DFT results

orthorhombic NaTlCr4O8 (Pmmn) by PBE+U => largest spin moment on one atom 2.960 μB
trigonal Na13LiMn2O9 (P3) by DFT-r2SCAN => largest spin moment on one atom 4.380 μB
cubic LaVO3 (Pm-3m), using the NdVO3 cell parameters by DFT-HSE06 (remark: doubtful) => largest spin moment on one atom 1.767 μB [measured: unstrained LaVO3 (distorted perovskite, Pnma): ordered moment 1.3 μB (for V, neutron scattering)]
CrGeTe3, two-dimensional structure, -1.2% in-plane biaxial strain by DFT-r2SCAN => largest spin moment on one atom 2.954 μB
tetragonal CsLaV2O7 (P4/mmm) by PBE+U => largest spin moment on one atom 0.000 μB
Li2MnFeO4 (P2) by DFT-PBEsol => largest spin moment on one atom 3.695 μB
perovskite RbMnF3 (Pm-3m), +2% biaxial strain in the (001) plane, other dimensions held by DFT-PBEsol => largest spin moment on one atom 4.113 μB, energy relative to the unstrained cell 5.252 meV/atom, mean in-plane stress, positive in tension 2.822 GPa
CaCo10Ga3C (Fmm2) by DFT-PBE => largest spin moment on one atom 1.750 μB
trigonal CdMnS2 (P3m1) by WC (remark: not the ground state) => largest spin moment on one atom 4.190 μB
SmOCl (P4/nmm) by DFT-r2SCAN => largest spin moment on one atom 4.865 μB
pyrochlore Nd2Ir2O7, ε_biax = +4.5% in the (001) plane by DFT-PBE => largest spin moment on one atom 2.844 μB, energy relative to the unstrained cell 41.09 meV/atom, mean in-plane stress, positive in tension 11.33 GPa [measured: unstrained Nd2Ir2O7 (pyrochlore, Fd-3m): ordered moment 2.4 μB (powder, for Nd, neutron scattering)]
MgCoF4 (Cmmm) by DFT-PBE => largest spin moment on one atom 2.635 μB
cubic Ni4TiSiO8 (F-43m), using the Ni4TiGeO8 cell parameters by DFT-PBEsol => largest spin moment on one atom 1.521 μB
orthorhombic MnSe (Pmc21) by revPBE => largest spin moment on one atom 3.849 μB
CrPSe4, two-dimensional structure, +6% in-plane biaxial strain by DFT-HSE06 => largest spin moment on one atom 3.222 μB
orthorhombic Ca2Co7P4 (Pmn21) by DFT-PBE => largest spin moment on one atom 0.380 μB
CaFe2Si2O8 (P-3c1) by DFT-r2SCAN => largest spin moment on one atom 4.070 μB
cubic LaCoO3 (Pm-3m), at 10 GPa by DFT-r2SCAN (remark: doubtful) => largest spin moment on one atom 0.001 μB
tetragonal La3FeAl2O9 (P4/mmm), at 4 GPa by DFT (LDA) (remark: doubtful: the k-mesh, or the interpolation on it, may be too coarse) => largest spin moment on one atom 2.297 μB
MnHgS2 (P3m1), on the lattice of CdHgS2 by DFT-r2SCAN => largest spin moment on one atom 4.339 μB
orthorhombic CsMnNiF6 (Imma) by DFT-r2SCAN => largest spin moment on one atom 3.780 μB
Mg5ZrCr4O15 (Pmm2) by PBE+U => largest spin moment on one atom 2.120 μB
Cs2VPbI6 (Fm-3m) by DFT-HSE06 => largest spin moment on one atom 2.657 μB
hexagonal Gd4Zn3Si5 (P-6m2) by PBE+U => largest spin moment on one atom 6.950 μB
monoclinic MnSb2S4 by DFT-r2SCAN => largest spin moment on one atom 4.391 μB
Cr2F5 (C2/c), -2.25% uniaxial strain along [010] by HSEsol => largest spin moment on one atom 3.748 μB [measured: Cr2F5 (C2/c): ordered moment 3.59 μB (for Cr, the larger of two sites', assigned to Cr²⁺, at 2 K, by neutron diffraction, on a powder)]
trigonal Sr2GeMnO6 (P-3m1) by DFT-PBEsol (remark: not the ground state) => largest spin moment on one atom 2.372 μB
orthorhombic GdAlPb (Cmcm) by PBE+U => largest spin moment on one atom 6.980 μB
monoclinic LiCoF4 (P21/c), -2% uniaxial strain parallel to [100] by DFT-PBE (remark: not the ground state) => largest spin moment on one atom 2.939 μB, energy relative to the unstrained cell 0.751 meV/atom, uniaxial stress, positive in tension -1.115 GPa [measured: unstrained LiCoF4 (P21/c): ordered moment 3.62 μB (for Co, 2 K, neutron powder diffraction)]
monoclinic LiFeP2O7 (P21), -3% uniaxial strain parallel to [001] by DFT-PBE (remark: not the ground state) => largest spin moment on one atom 4.080 μB, energy relative to the unstrained cell 3.512 meV/atom, uniaxial stress, positive in tension -2.829 GPa [measured: unstrained LiFeP2O7 (P21): ordered moment 4.6 μB (for Fe, at 1.5 K)]
monoclinic Na4RuIrO6 (C2) by WC => largest spin moment on one atom 1.167 μB
FePS3, two-dimensional structure by WC => largest spin moment on one atom 2.609 μB